TaNbSiGe [Pmm2] was studied in HSE03 (remark: without LO-TO splitting), where its highest zone-center phonon frequency equals 372 cm-1. Al$_4$ZnNi [I4$_1$/amd, tetragonal] was studied in DFT (PBEsol), where its formation energy equals -0.2 eV/atom. Within HSE06 hybrid DFT, SrCaPtAu [F-43m] is found to have a volume of 25 Å³/atom. Within r2SCAN meta-GGA, ZrHfSi [Ima2, orthorhombic] is found to have a formation energy of -0.8 eV/atom. Within EDIP (force field), open-framework elemental silicon (Si24) [Cmcm, orthorhombic] (-0.5% biaxial strain parallel to (010)) (remark: without LO-TO splitting) is found to have a highest zone-center phonon frequency of 585 cm-1. As measured, unstrained Si (Fd-3m) has a highest zone-centre phonon of 520 cm⁻¹ (Raman scattering). Within PET-OMat-S (machine-learned potential), Zn$_2$Pt$_4$HfY [P$\bar{6}$m2, hexagonal] is found to have an elastic constant C44 of 38.98 GPa, a Poisson's ratio (Hill average) of 0.347, a longitudinal speed of sound in a polycrystal of 3.858 km/s, a transverse speed of sound in a polycrystal of 1.866 km/s and an elastic Debye temperature of 237.7 K. Within HSEsol, Ag$_2$RuSc$_3$ [P4/mmm, tetragonal] (+2% [001] uniaxial strain, lateral dimensions fixed) is found to have a computed band gap of 0.0 eV. Within PET-OMat-S (machine-learned potential), Zr$_4$YO$_9$ [P1, triclinic] (5 GPa) (remark: without LO-TO splitting) is found to have a highest zone-center phonon frequency of 611 cm-1. GaBNAs [P-6m2] was studied in rev-vdW-DF2, where its elastic constant C44 equals 6.40 GPa and its Poisson's ratio (Hill average) equals 0.252. linzhiite (iron disilicide) (-2.4% biaxial strain parallel to (001)) was studied in rev-vdW-DF2, where its density of states within about 0.2 eV of the Fermi level equals 0.377 states/eV per atom, its mean Fermi velocity equals 2.739 10⁵ m/s, its energy relative to the unstrained cell equals 17.82 meV/atom and its mean in-plane stress, positive in tension equals -10.02 GPa. Within DFT (PBEsol), MgHg3Te4 [P-43m] (remark: without LO-TO splitting) is found to have a highest zone-center phonon frequency of 241 cm-1. Within PET-OMat-S (machine-learned potential), YAlPAs [Cc] is found to have a shear modulus (Hill average) of 36.85 GPa, a Young's modulus (Hill average) of 92.08 GPa, a Poisson's ratio (Hill average) of 0.249, a longitudinal speed of sound in a polycrystal of 5.191 km/s, a transverse speed of sound in a polycrystal of 2.999 km/s and an elastic Debye temperature of 351.2 K. RbKAgRhH6 [P3m1] was studied in r2SCAN meta-GGA, where its formation energy equals -0.3 eV/atom. Within DFT (PBEsol), rhombohedral barium metatitanate (8 GPa) (remark: without LO-TO splitting) is found to have a highest zone-center phonon frequency of 504 cm-1. Experiment gives BaTiO3 (R3m) at ambient pressure a highest zone-centre phonon of 522 cm⁻¹ (single crystal, Raman scattering). Within DFT (PBEsol), Cs2NaAsBrCl5 [I4mm] is found to have a volume of 29 Å³/atom. Al$_7$As$_5$Sb$_2$ [R3m, rhombohedral] was studied in DFT (PBEsol), where its mean electron effective mass equals 0.33 m_e. Within rev-vdW-DF2, NiCuSb2 [P-3m1] (+1% biaxial strain in the (11-20) plane) is found to have a density of states within about 0.2 eV of the Fermi level of 0.414 states/eV per atom, a mean Fermi velocity of 6.893 10⁵ m/s, an energy relative to the unstrained cell of 1.600 meV/atom and a mean in-plane stress, positive in tension of 1.278 GPa. Within r2SCAN meta-GGA, CoCs$_2$S$_2$F [P$\bar{3}$m1, trigonal] (uniaxial strain ∥ [0001]: +1.5%) is found to have a mean transverse strain of -0.311 %. Within DFT (PBEsol), BaCa3S4 [Cmmm] (+4.5% shear strain between [001] and [100]) is found to have a computed smallest direct gap of 1.986 eV. SiGe [Imm2] (-1.6% biaxial strain in the (001) plane) was studied in DFT (PBEsol) (remark: without LO-TO splitting), where its highest zone-center phonon frequency equals 474 cm-1. In experiments on Si0.5Ge0.5 (diamond-type random alloy, Fd-3m), the highest zone-centre phonon is 490 cm⁻¹ (film, 300 K, Raman scattering). Within DFT (PBEsol), α-trigermanium tetranitride (+2.4% [11$\bar{2}$0] uniaxial strain, lateral dimensions fixed) is found to have a uniaxial stress, positive in tension of 7.002 GPa. Within DFT (PBEsol), tetragonal silver gallium disulfide (+1.5% [001] uniaxial strain, lateral dimensions fixed) is found to have a computed band gap of 0.9 eV. As measured, unstrained AgGaS2 (chalcopyrite, I-42d) has a band gap of 2.75 eV. Within PET-MAD-S 1.6 (machine-learned potential), Ga$_4$SrBa$_3$Si$_4$ [P$\bar{6}$m2, hexagonal] (uniaxial strain ∥ [0001]: -0.75%) is found to have a lowest optical phonon at the zone centre (negative if imaginary) of -36.94 cm⁻¹. Within GFN1-xTB (tight binding), TaSi3CGe3 [Pmm2] is found to have a density of states within about 0.2 eV of the Fermi level of 0.740 states/eV per atom. platinum monoboride [P6$_3$/mmc, hexagonal] was studied in r2SCAN meta-GGA, where its density of states within about 0.2 eV of the Fermi level equals 0.477 states/eV per atom and its mean Fermi velocity equals 5.720 10⁵ m/s. Within DFT-LDA, LiScTe2 [R-3m] is found to have a volume of 24 Å³/atom. Within HSE06 hybrid DFT, AuSrBaP [F$\bar{4}$3m, cubic] is found to have a volume of 29 Å³/atom. Al$_6$GaBN$_8$ [F$\bar{4}$3m, cubic] (3 GPa) was studied in r2SCAN meta-GGA, where its lattice constant a equals 8.572 Å, its density equals 3.738 g/cm³, its mean distance to the nearest neighbour equals 1.800 Å, its shortest distance from Ga to its first shell of neighbours equals 1.895 Å, its longest distance from Ga to its first shell of neighbours equals 1.895 Å and its change in volume equals -1.316 %. Within DFT (PBEsol), ZrTiGe2Te2 [P4mm] is found to have a volume of 20 Å³/atom. CaMg3Sb2N6 [P1] was studied in DFT-LDA (remark: doubtful: it includes the strain energy of another functional's geometry), where its formation energy equals -0.8 eV/atom. AgScO$_2$ [P6$_3$/mmc, hexagonal] was studied in r2SCAN meta-GGA, where its volume equals 14 Å³/atom. LiSrBi [P63/mmc] was studied in DFT (PBEsol) (remark: without LO-TO splitting), where its highest zone-center phonon frequency equals 352 cm-1.